Crystal, Symmetry, System, Functional, Remark, Result, measured
LaPtSbO6, "P-31c, trigonal", -, r2SCAN meta-GGA, -, energy relative to the P312 order -0.104 meV/atom, -
Ca3CoO, Pm-3m, spins up-up-down, HSE06 hybrid DFT, -, calculated band gap 0.00 eV, -
Co3IrGe4, "C2/m, monoclinic", -, r2SCAN meta-GGA, -, volume 13.8 Å³/atom, -
La2Cu2O5, Pbam, -1.6% biaxial strain in the (100) plane, r2SCAN meta-GGA, -, "density of states within about 0.4 eV of the Fermi level 0.241 states/eV per atom; energy relative to the unstrained cell 4.035 meV/atom; mean in-plane stress, positive in tension -3.156 GPa", -
BiSeBr, P21/m, -, HSE06+D3, -, calculated smallest direct gap 2.317 eV; median energy of the optical transitions 5.001 eV, "BiSeBr (Pnma): smallest direct gap = 1.54 eV (film, room-temperature photoluminescence peak)"
LaPt2Sn2, "P4/nmm, tetragonal", -, DFT (PBEsol), -, energy of formation -0.91 eV/atom, -
FeGaI6, "Cm, monoclinic", at 0.5 GPa, DFT-LDA, -, net moment 0.62 μB/atom, -
InB2, "P6/mmm, hexagonal", -, WC, doubtful, refractive index at 589 nm 0.432, -
Ba2YInAg2S2Se4, C2/m, -0.75% uniaxial strain along [100], DFT (PBEsol), -, "hole mass (harmonic mean over directions) 0.429 m_e; energy relative to the unstrained cell 0.237 meV/atom; uniaxial stress, positive in tension -0.410 GPa", -
NaBaZnSb, "F-43m, cubic", on the lattice of NaBaHgSb, PET-OMat-S+D3(BJ) (machine-learned potential), -, shear modulus (Hill average) 10.64 GPa; Young's modulus (Hill average) 27.79 GPa; elastic constant C11 40.20 GPa; elastic constant C12 15.61 GPa; elastic constant C44 9.66 GPa; Poisson's ratio (Hill average) 0.305, -
LaEu2Al6Ge6, "P-31m, trigonal", -, DFT (PBEsol), -, net moment 0.93 μB/atom, -
Nb2NiBi, "P21/m, monoclinic", +0.5% biaxial strain in the (010) plane, HSEsol+SOC, -, calculated band gap 0.00 eV, -
Bi2Te3-type In2Te3, -, -, r²SCAN+D3(BJ), -, lattice constant a 4.268 Å; lattice constant c 29.34 Å; density 6.593 g/cm³; mean distance to the nearest neighbour 2.931 Å; shortest distance from In to its first shell of neighbours 2.878 Å; longest distance from In to its first shell of neighbours 3.144 Å, "a = 4.27, c = 29.65 Å (tetradymite type, high-pressure phase); In2Te3 (sphalerite, F-43m): density = 5.8 g/cm³ (high-temperature form)"
MnFe2Si3, "Cmmm, orthorhombic", -, HSE06 hybrid DFT, -, calculated band gap 0.00 eV, -
Ti5Ta4Ir, "P4/mmm, tetragonal", -, DFT (PBEsol), -, volume 16.3 Å³/atom, -
C6H18B3Cl6N3Si3, "R3c, rhombohedral", -, DFT-LDA, doubtful: it includes the strain energy of another functional's geometry, energy of formation -0.66 eV/atom, -
Rb2GeClBr3, "Immm, orthorhombic", -, WC, -, mean electron mass 0.16 m_e, -
CdCoF5, "Immm, orthorhombic", +1.2% shear strain between [010] and [001], vdW-DF-cx, -, net moment 0.50 μB/atom, -
Ta3SnC4, "Pm, monoclinic", -, PET-OMat-S (machine-learned potential), without LO-TO splitting, top optical phonon 1094 cm-1, -
Hf4SnS4Se6, P3m1, +3% uniaxial strain along [1-100], r²SCAN+rVV10, -, mean transverse strain -0.608 %, -
VIrGe, P-42m, -, BLYP, -, density of states within about 0.4 eV of the Fermi level 0.449 states/eV per atom, -
Zr2Si, "I4/mcm, tetragonal", "+2.4% uniaxial strain along [110], other dimensions held", v2-sregTM, -, density of states within about 0.2 eV of the Fermi level 0.498 states/eV per atom, -
NbPt4Se8Te2, P3m1, -, rVV10, -, lowest optical phonon at the zone centre (negative if imaginary) 16.39 cm⁻¹, -
Li2AuTaSe2S2, "Fmm2, orthorhombic", -, DFT-LDA, doubtful: it includes the strain energy of another functional's geometry, energy of formation -0.78 eV/atom, -
C40 CrSi2, "P6222, hexagonal", -, AM05, doubtful: it includes the strain energy of another functional's geometry, energy of formation -0.54 eV/atom, formation enthalpy = -80 kJ/mol (298 K)
FeCoPd6, "P4/mmm, tetragonal", "-2.25% biaxial strain in the (001) plane, other dimensions held", HSE03, -, calculated band gap 0.00 eV, -
Pb3In4O9, R32, -, r2SCAN meta-GGA, -, energy of formation -1.50 eV/atom, -
HfZr5C3N3, "Cm, monoclinic", -1.2% biaxial strain in the (001) plane, PET-MAD-S 1.6 (machine-learned potential), -, volume 12.3 Å³/atom, -
Y3TaO7, "Cmcm, orthorhombic", -, r2SCAN meta-GGA, -, hole mass (harmonic mean over directions) 1.733 m_e, -
Hg5ZnS2Te4, "P3m1, trigonal", -, DFT (PBEsol), doubtful: it includes the strain energy of another functional's geometry, energy of formation -0.21 eV/atom, -
Co2PdPtNi5, "P-1, triclinic", P-1 order with 0% unlike pairs, PET-OMat-S (machine-learned potential), -, energy of formation -0.01 eV/atom, -
TaSn4S10, "P-3m1, trigonal", -, rMS-RPBEl, doubtful: it includes the strain energy of another functional's geometry, energy of formation -0.38 eV/atom, -